Simulation summary

DFT-r2SCAN gives Al2CoCu [P4/mmm] a DOS within ~0.2 eV of EF of 0.446 states/eV per atom and a mean Fermi velocity ⟨vF⟩ of 4.479 10⁵ m/s. DFT-PBEsol predicts that Co2GePbPt2 [P-6m2] has a DOS within ~0.2 eV of EF of 0.914 states/eV per atom, a spin polarization near the Fermi level of -52.21 % and a largest on-site spin moment of 1.441 μB. optB88-vdW predicts that HfPtSe3Te [P3m1] (-1% equibiaxial strain in (0001)) has a volume per atom of 26 Å³/atom. GW (G₀W₀@PBE) gives zinc-blende indium phosphide [F-43m] (under uniaxial strain of -1.5% in the [110] direction, other dimensions fixed) a calculated direct gap Eg,dir of 1.307 eV. Experimentally, unstrained InP (F-43m) has a band gap of 1.3 eV (300 K). PET-OMat-S (machine-learned potential) gives AuSi4 [Ccce] (P = 5 GPa) a volume per atom of 16 Å³/atom. GW (G₀W₀@PBE) predicts that lithium hydride (LiH) [Fm-3m] (uniaxially strained by +3% along [110]) has a calculated bandgap of 4.6 eV. DFT (LDA) predicts that Fe2GeNi4Si [P4/mmm] has a volume per atom of 11 Å³/atom. DFT-r2SCAN gives GePdPtSi [Pm] (P = 7.5 GPa) a total density of states (TDOS) at EF of 0.230 states/eV per atom. DFT-PBEsol predicts that CoCrO4Pt2 [P-1] (+0.8% equibiaxial strain in (010)) has a maximum first-shell bond length around cobalt of 1.915 Å and a strain along the (010) plane normal of -0.889 %. DFT-PBEsol predicts that HfN3TiZr [P-3m1] (ordered P-3m1 structure with 33% unlike-atom pairs) has a ΔHf of -1.9 eV per atom. DFT-PBEsol gives KNaGa2O4 [P-1] a D_calc of 4.849 g cm⁻³, a nearest-neighbor distance averaged over all atoms of 2.126 Å, an a of 6.069 Å, a b-axis length of 7.337 Å and a c lattice constant of 7.350 Å. GW (G₀W₀@PBE) predicts that Mg2P2Sr [P-3m1] has a calculated bandgap of 2.3 eV. DFT-HSE06 predicts that O8Si3Ti [C2] (using the Si3GeO8 cell parameters) has a calculated direct gap Eg,dir of 6.316 eV. DFT-PBEsol predicts that gadolinia (Gd2O3) [P-4m2] has a volume per atom of 16 Å³/atom. Measurements on Gd2O3 (Ia-3) find a volume of 15.70 Å³/atom (diffraction). DFT-r2SCAN predicts that Ca3FeGaO6 [R-3c] has a largest on-site spin moment of 4.040 μB. DFT (LDA) gives rutile tin dioxide a volume per atom of 12 Å³/atom. When it is measured, the volume is 11.91 Å³/atom (diffraction). DFT-HSE06 predicts that tausonite (STO) (biaxially strained by +2% in the (111) plane, cell otherwise fixed) has a calculated direct gap Eg,dir of 3.346 eV. In the lab, unstrained SrTiO3 (Pm-3m) shows a smallest direct gap of 3.85 eV (spectroscopic ellipsometry at room temperature). DFT-PBEsol gives ThDy [Pm-3m] (remark: not the ground state) a volume per atom of 30 Å³/atom. revPBE gives Al2BiLaO6 [R32] (remark: doubtful: it includes the strain energy of another functional's geometry) a ΔHf of -2.4 eV per atom. DFT-PBEsol predicts that Cd4SeTe3 [P-43m] has a directionally averaged hole effective mass (harmonic mean) of 0.126 m0. SevenNet-0+D3(BJ) (machine-learned potential) gives Cl5K3Rb2 [C2/m] a volume per atom of 28 Å³/atom. PBE+D3(BJ) predicts that selenium (Se) [P3121] (uniaxially strained by +2% along [11-20]) has an electron effective mass of 0.11 m0. MACE-MPA-0 (machine-learned potential) gives WMoAl10 [P312] (+2% uniaxial strain along [11-20]) a volume per atom of 15 Å³/atom. PET-MAD-S 1.6 (machine-learned potential) predicts that an isolated sheet of MoSe4W (biaxial in-plane strain ε = +1%) has a minimum optical phonon frequency ω_min at the Γ point (imaginary modes negative) of 99.64 cm-1.